| Crystal | Symmetry | Case | Theory | Remark | Result | observed |
|---|---|---|---|---|---|---|
| F<sub>4</sub>Tl<sub>2</sub>Zn | No. 139 | (001) plane strained biaxially by +2% | HSE06 | - | lattice constant a 4.233 Å; lattice constant c 13.92 Å; density 7.327 g/cm³; mean distance to the nearest neighbour 2.292 Å; shortest distance from Tl to its first shell of neighbours 2.932 Å; longest distance from Tl to its first shell of neighbours 2.993 Å | unstrained F4Tl2Zn (K2NiF4 type, I4/mmm): a = 4.105, c = 14.1 Å |
| AsC<sub>2</sub>Hf<sub>4</sub>Mg | No. 187 | -0.8% uniaxial strain parallel to [0001] | r²SCAN | - | lattice constant a 3.350 Å; lattice constant c 13.95 Å; density 10.26 g/cm³; mean distance to the nearest neighbour 2.461 Å; shortest distance from Mg to its first shell of neighbours 3.257 Å; longest distance from Mg to its first shell of neighbours 3.350 Å | - |
| high-temperature BaO<sub>3</sub>Si | - | under 1.5 GPa pressure | r²SCAN | - | lattice constant a 4.563 Å; lattice constant b 5.585 Å; lattice constant c 12.31 Å; density 4.517 g/cm³; mean distance to the nearest neighbour 1.814 Å; shortest distance from Ba to its first shell of neighbours 2.604 Å | BaO3Si (P212121): a = 4.585, b = 5.619, c = 12.45 Å (powder XRD, on the paper's own axes); BaO3Si (P212121) at ambient pressure: density = 4.4 g/cm³ (given as specific gravity) |
| CdHg<sub>2</sub>Te<sub>4</sub>Zn | No. 82 | - | HSE06 | - | lattice constant a 6.453 Å; lattice constant c 12.92 Å; density 6.724 g/cm³; mean distance to the nearest neighbour 2.735 Å; shortest distance from Cd to its first shell of neighbours 2.834 Å; longest distance from Cd to its first shell of neighbours 2.834 Å | - |
| AsGaInP | No. 25 | under 0.5 GPa pressure | HSE06 | - | lattice constant a 4.054 Å; lattice constant b 4.079 Å; lattice constant c 5.805 Å; density 5.025 g/cm³; mean distance to the nearest neighbour 2.453 Å; shortest distance from P to its first shell of neighbours 2.406 Å | - |
| ordered WS<sub>0.75</sub>Se<sub>1.25</sub> | No. 6 | (001) plane strained biaxially by +0.8% | r2SCAN+D3(BJ) | - | lattice constant a 5.671 Å; lattice constant b 3.275 Å; lattice constant c 12.79 Å; density 8.574 g/cm³; mean distance to the nearest neighbour 2.463 Å; shortest distance from Se to its first shell of neighbours 2.527 Å | - |
| F<sub>6</sub>NiSb | No. 148 | under 3 GPa pressure | r²SCAN | - | lattice constant a 4.934 Å; lattice constant c 14.12 Å; density 4.928 g/cm³; mean distance to the nearest neighbour 1.982 Å; shortest distance from Ni to its first shell of neighbours 1.976 Å; longest distance from Ni to its first shell of neighbours 1.976 Å | - |
| Hg<sub>3</sub>Se<sub>4</sub>Te<sub>2</sub>Zn<sub>3</sub> | No. 8 | (100) plane strained biaxially by -0.8% | HSE06 | - | lattice constant a 16.00 Å; lattice constant b 4.269 Å; lattice constant c 10.19 Å; density 6.776 g/cm³; mean distance to the nearest neighbour 2.555 Å; shortest distance from Te to its first shell of neighbours 2.615 Å | - |
| FeTa<sub>2</sub>W | No. 123 | spins antiparallel between neighbouring (001) planes | PBEsol | - | lattice constant a 3.142 Å; lattice constant c 6.196 Å; density 16.34 g/cm³; mean distance to the nearest neighbour 2.693 Å | - |
| C<sub>8</sub>H<sub>7</sub>Cl<sub>4</sub>N<sub>2</sub>O<sub>2</sub> | No. 11 | under 4.5 GPa pressure | r2SCAN+D3(BJ) | - | lattice constant a 3.496 Å; lattice constant b 15.97 Å; lattice constant c 8.394 Å; density 2.211 g/cm³; mean distance to the nearest neighbour 1.264 Å; longest distance from H to its first shell of neighbours 1.088 Å | C8H7Cl4N2O2 (P21/m): a = 3.793, b = 16.716, c = 8.855 Å (single crystal, 100 K, single-crystal X-ray diffraction, on the paper's own axes) |
| Ga<sub>4</sub>SeSi<sub>2</sub>Te | No. 82 | under 4 GPa pressure | HSE06 | - | lattice constant a 5.691 Å; lattice constant c 11.45 Å; density 4.852 g/cm³; mean distance to the nearest neighbour 2.412 Å; shortest distance from Si to its first shell of neighbours 2.349 Å; longest distance from Si to its first shell of neighbours 2.368 Å | - |
| In<sub>4</sub>Pd<sub>2</sub>Sc<sub>3</sub> | No. 174 | - | r²SCAN | - | lattice constant a 7.720 Å; lattice constant c 3.560 Å; density 7.293 g/cm³; mean distance to the nearest neighbour 2.784 Å | - |
| Ba<sub>3</sub>CrO<sub>9</sub>Ta<sub>2</sub> | No. 164 | -2% uniaxial strain parallel to [0001] | r²SCAN | - | lattice constant a 5.754 Å; lattice constant c 6.881 Å; density 8.163 g/cm³; mean distance to the nearest neighbour 2.164 Å; shortest distance from Cr to its first shell of neighbours 2.026 Å; longest distance from Cr to its first shell of neighbours 2.026 Å | - |
| Ag<sub>2</sub>Co<sub>2</sub>In<sub>3</sub>Sb<sub>3</sub> | No. 156 | -1.2% uniaxial strain parallel to [1-100] | r²SCAN | - | lattice constant a 4.167 Å; lattice constant c 14.01 Å; density 8.159 g/cm³; mean distance to the nearest neighbour 2.664 Å; shortest distance from In to its first shell of neighbours 2.630 Å; longest distance from In to its first shell of neighbours 3.142 Å | - |
| Te7O6F30 | R-3 | - | r2SCAN+rVV10 | - | lattice constant a 8.507 Å; lattice constant c 27.10 Å; density 4.573 g/cm³; mean distance to the nearest neighbour 1.849 Å | - |
| AlCu<sub>2</sub>Fe<sub>4</sub>Hf<sub>4</sub>In<sub>3</sub>Rh<sub>2</sub> | No. 42 | (001) plane strained biaxially by -1% | PBEsol | - | lattice constant a 8.666 Å; lattice constant b 8.692 Å; lattice constant c 12.73 Å; density 11.37 g/cm³; mean distance to the nearest neighbour 2.629 Å; shortest distance from Al to its first shell of neighbours 2.564 Å | - |
| Cu2B2S2TeSe | C2 | - | HSE06 | - | lattice constant a 10.78 Å; lattice constant b 5.129 Å; lattice constant c 5.479 Å; density 5.250 g/cm³; mean distance to the nearest neighbour 2.107 Å; β of the conventional cell 118.9 ° | - |
| alpha-GeSe | No. 62 | -1.5% uniaxial strain parallel to [010] | r2SCAN+rVV10 | - | lattice constant a 11.02 Å; lattice constant b 3.747 Å; lattice constant c 4.602 Å; density 5.299 g/cm³; mean distance to the nearest neighbour 2.550 Å; shortest distance from Se to its first shell of neighbours 2.550 Å | GeSe (orthorhombic alpha-GeSe, Pnma): a = 10.833, b = 3.836, c = 4.395 Å (single crystal, 250.7 K, Pnma setting, single-crystal XRD, on the paper's own axes); unstrained GeSe (orthorhombic, Pnma): density = 5.529 g/cm³ |
| La<sub>2</sub>Pd<sub>2</sub>Tl | No. 127 | under 1.5 GPa pressure | r²SCAN | - | lattice constant a 7.954 Å; lattice constant c 3.887 Å; density 9.385 g/cm³; mean distance to the nearest neighbour 2.935 Å; shortest distance from Pd to its first shell of neighbours 2.820 Å; longest distance from Pd to its first shell of neighbours 3.142 Å | - |
| Mn4Pt2CuAg | C222 | +1% biaxial strain in the (001) plane | PBEsol | - | lattice constant a 5.355 Å; lattice constant b 7.819 Å; lattice constant c 5.285 Å; density 11.73 g/cm³; mean distance to the nearest neighbour 2.611 Å; shortest distance from Ag to its first shell of neighbours 2.642 Å | - |
| CoSiV | No. 62 | (010) plane strained biaxially by +3% | r²SCAN | - | lattice constant a 6.109 Å; lattice constant b 3.397 Å; lattice constant c 6.974 Å; density 6.330 g/cm³; mean distance to the nearest neighbour 2.322 Å; shortest distance from Si to its first shell of neighbours 2.227 Å | CoSiV (Pnma): a = 5.941 Å (powder, Guinier X-ray diffraction, on the paper's own axes) |
| ilmenite-type ZnTiO3 | R-3 | R-3 order with 25% unlike pairs | HSE06 | - | lattice constant a 5.073 Å; lattice constant c 13.93 Å; density 5.173 g/cm³; mean distance to the nearest neighbour 1.900 Å | ZnTiO3 (R-3): a = 5.078, c = 13.924 Å (single crystal, single-crystal X-ray diffraction); ZnTiO3 (R-3): density = 5.16 g/cm³ |
| CoCuO4 | I41md | at 16 GPa | PBEsol | - | lattice constant a 5.912 Å; lattice constant c 5.768 Å; density 6.144 g/cm³; mean distance to the nearest neighbour 1.798 Å; shortest distance from Cu to its first shell of neighbours 1.815 Å; longest distance from Cu to its first shell of neighbours 1.905 Å | - |
| Xe | No. 229 | under 0.5 GPa pressure | HSE06+D3 | - | lattice constant a 4.953 Å; density 3.588 g/cm³; mean distance to the nearest neighbour 4.290 Å; shortest distance from Xe to its first shell of neighbours 4.290 Å; longest distance from Xe to its first shell of neighbours 4.290 Å; change in volume -16.80 % | Xe (solid, Fm-3m) at ambient pressure: density = 3.78 g/cm³ (solid, cryogenic) |
| alpha-CNb<sub>2</sub> | No. 62 | - | r²SCAN | - | lattice constant a 10.97 Å; lattice constant b 3.092 Å; lattice constant c 4.975 Å; density 7.787 g/cm³; mean distance to the nearest neighbour 2.179 Å | CNb2 (Fe2N type, P63/mmc): density = 7800 kg/m³ |
| NiS2 | P63mc | - | r2SCAN+D3(BJ) | - | lattice constant a 3.323 Å; lattice constant c 10.11 Å; density 4.219 g/cm³; mean distance to the nearest neighbour 2.245 Å; shortest distance from S to its first shell of neighbours 2.244 Å; longest distance from S to its first shell of neighbours 2.247 Å | NiS2 (vaesite, Pa-3): density = 4.45 g/cm³ (calculated from X-ray cell) |
| AuCuLi<sub>8</sub> | No. 88 | (001) plane strained biaxially by +0.5% | r²SCAN | - | lattice constant a 8.845 Å; lattice constant c 8.199 Å; density 3.273 g/cm³; mean distance to the nearest neighbour 2.729 Å; shortest distance from Au to its first shell of neighbours 2.780 Å; longest distance from Au to its first shell of neighbours 2.809 Å | - |
| HgS<sub>2</sub>Se<sub>2</sub>Zn<sub>3</sub> | No. 160 | (0001) plane strained biaxially by +2% | HSE06 | - | lattice constant a 4.076 Å; lattice constant c 39.27 Å; density 5.456 g/cm³; mean distance to the nearest neighbour 2.425 Å; shortest distance from S to its first shell of neighbours 2.345 Å; longest distance from S to its first shell of neighbours 2.450 Å | - |
| Al<sub>11</sub>Cr<sub>4</sub> | No. 2 | under 8 GPa pressure | r²SCAN | doubtful: the cells may differ in a second way, such as a distortion that only some of them made, so their differences needn't come from the stated change | lattice constant a 4.859 Å; lattice constant b 5.015 Å; lattice constant c 8.741 Å; density 4.145 g/cm³; mean distance to the nearest neighbour 2.458 Å; shortest distance from Cr to its first shell of neighbours 2.394 Å | - |
| BaGe<sub>2</sub>PdRh | No. 22 | under 0.5 GPa pressure | r²SCAN | - | lattice constant a 6.287 Å; lattice constant b 11.86 Å; lattice constant c 17.56 Å; density 7.487 g/cm³; mean distance to the nearest neighbour 2.640 Å; shortest distance from Pd to its first shell of neighbours 2.476 Å | - |
| Al<sub>5</sub>GeRu<sub>4</sub> | No. 65 | - | r²SCAN | - | lattice constant a 4.341 Å; lattice constant b 14.32 Å; lattice constant c 4.349 Å; density 7.517 g/cm³; mean distance to the nearest neighbour 2.546 Å | - |
| NbW4CrN6 | P-6m2 | no spin | r²SCAN | - | lattice constant a 2.858 Å; lattice constant c 16.93 Å; density 13.37 g/cm³; mean distance to the nearest neighbour 2.156 Å | - |